DFT results

formula  symmetry  functional  remark  theoretical band gap [eV]  observed
NaBiNiWO₆  P2₁  r2SCANh  -  3.45  -
ZnSc₂Se₄  Fd3̄m  evGW0  -  1.72  band gap 1.35 eV (powder, diffuse reflectance)
ordered Ge₀.₇₅Si₀.₂₅Te  Pmn2₁  HSE06 with spin-orbit coupling  -  0.39  -
W₃Te₃Se  R3̄  HSE06  without spin-orbit coupling  0.00  -
KIrO4  I41/a  r²SCAN  -  0.91  -
HfSn₃O₈  Pmma  HSE06  -  2.99  -
chalcopyrite CuBSe₂  -  HSE06  -  2.38  -
Zr₂O₂SeS  P4mm  HSE06  -  1.46  -